formula & space group & case & functional & result & measured \\
\hline
La$_{2}$Au$_{2}$Al & Immm & - & DFT (r2SCAN) & modulus of rigidity (G) 18 GPa; Young's modulus of elasticity 49 GPa & - \\
spinel Si$_{3}$N$_{4}$ & - & - & DFT (r2SCAN) & average volume per atom 8.2 Å^3/atom & Si3N4 (P63/m): volume = 10.39 Å³/atom (150 K, diffraction) \\
Ca$_{2}$RuNbO$_{6}$ & P2$_{1}$/c & - & DFT (r2SCAN) & calculated band gap 0.35 eV & - \\
CaIr$_{2}$SiAs & P4/nmm & (100)-oriented surface & DFT (r2SCAN) & E$_{surf}$ 1.07 J/m^2 & - \\
PtCuBe$_{4}$ & F-43m & (100)-oriented surface & DFT (r2SCAN) & E$_{vac}$ − E$_{F}$ 4.79 eV & - \\
ZnNiMnO$_{4}$ & Imma & - & r²SCAN+U & volumetric mass density 5.67 g cm⁻³; formation energy with respect to competing phases 20 meV/atom & - \\
Na$_{5}$WSbSe$_{8}$ & C2 & element: Na & a learned potential, harmonic, on a structure that the potential relaxed and DFT didn't & lowest zone-center optical phonon frequency (MLIP, imaginary shown as negative) 28 cm-1; MLIP highest zone-center phonon frequency without the non-analytical correction 317 cm-1; lowest phonon frequency at cell-doubling wavevectors from a machine-learning potential (negative if imaginary) 17 cm-1; wavenumber of the largest imaginary mode from a machine-learned force field (written as negative, 0 if absent) 0 cm-1; highest phonon frequency from a machine-learned interatomic potential 319 cm-1; mean phonon frequency ⟨ω⟩ (MLIP) 131 cm-1 & - \\
AlB2-type UB$_{2}$ & - & - & DFT (PBEsol) & magnetic moment 0.00 μB/atom & - \\
Zr$_{3}$Ti$_{3}$BSb$_{2}$ & P-62m & - & DFT (r2SCAN) & mean surface energy of the equilibrium morphology 1.76 J/m^2; proportion of the equilibrium particle surface occupied by the dominant facet type 44 %; Wulff shape flatness 1; crystal elongation from the Wulff construction 1.05; sphericity Ψ of the equilibrium particle shape 0.96; formation energy ΔE$_{f}$ for a 5 nm crystallite -0.454 eV atom⁻¹ & - \\
Pt2SnGe & P-6m2 & - & DFT (r2SCAN) & modulus of rigidity (G) 39 GPa; Young's modulus of elasticity 107 GPa & - \\
breyite (CaSiO3) & P-1 & - & DFT (r2SCAN) & E$_{form}$ -3.26 eV atom⁻¹ & formation enthalpy = -1631.5 kJ/mol (wollastonite, 298 K, assessed for consistency with phase equilibria) \\
alpha-GaO(OH) & Pnma & - & hybrid DFT (HSE06) & calculated band gap 5.46 eV & GaO(OH) (α, Pnma): optical gap = 5.27 eV (direct allowed transition, sol-gel dip-coated film on quartz, UV-VIS absorption) \\
Pd2GaSb & P21/c & - & DFT (r2SCAN) & volumetric mass density 9.38 g cm⁻³; formation energy with respect to competing phases 33 meV/atom; cohesive energy E$_{c}$ 3.91 eV atom⁻¹; electronic density of states at the Fermi level N(E$_{F}$) 0.29 per eV per atom & - \\
BaLa$_{5}$Sb$_{6}$ & C2/m & - & DFT (r2SCAN) & modulus of rigidity (G) 23 GPa; Young's modulus of elasticity 60 GPa & - \\
WCo$_{4}$GeB$_{2}$ & I4/mcm & - & DFT (r2SCAN) & average volume per atom 10.9 Å^3/atom & - \\
LuWO$_{4}$Br & P4/nmm & - & DFT (r2SCAN) & average volume per atom 20.8 Å^3/atom & - \\
beta-SnS & - & - & r²SCAN+rVV10 & volumetric mass density 5.25 g cm⁻³; formation energy with respect to competing phases 23 meV/atom; cohesive energy E$_{c}$ 3.77 eV atom⁻¹ & SnS (Pnma): cohesive energy = 682 kJ/mol (heats of formation); SnS (orthorhombic, Pnma): density = 5.22 g/cm³ (298 K) \\
Lu$_{15}$BiO$_{24}$ & R-3 & - & DFT (r2SCAN) & average volume per atom 14.2 Å^3/atom & - \\
Cs$_{2}$MgGeTe$_{2}$Se$_{2}$ & Cc & (001)-oriented surface & HSE06, as a correction to r²SCAN+rVV10 & HSE06 ionisation potential (IP) 4.94 eV; hybrid-functional (HSE06) electron affinity at the most stable facet 2.83 eV & - \\
Ba$_{2}$CdAs$_{2}$ & Cmc2$_{1}$ & - & DFT (r2SCAN) & B$_{0}$ 38 GPa & - \\
ScMo$_{2}$N$_{4}$ & P6$_{3}$/mmc & - & DFT (r2SCAN) & E$_{form}$ -0.86 eV atom⁻¹ & - \\
Hg$_{3}$Zn$_{5}$Sn$_{8}$P$_{16}$ & C2 & - & DFT (r2SCAN) & r2SCAN electronic dielectric constant 11.72 & - \\
Mg$_{26}$SnSe$_{27}$ & Fm-3m & - & HSEsol & calculated band gap 2.16 eV & - \\
YHf2N3 & P-3m1 & (10-13) surface & DFT (r2SCAN) & E$_{surf}$ 1.78 J/m^2 & - \\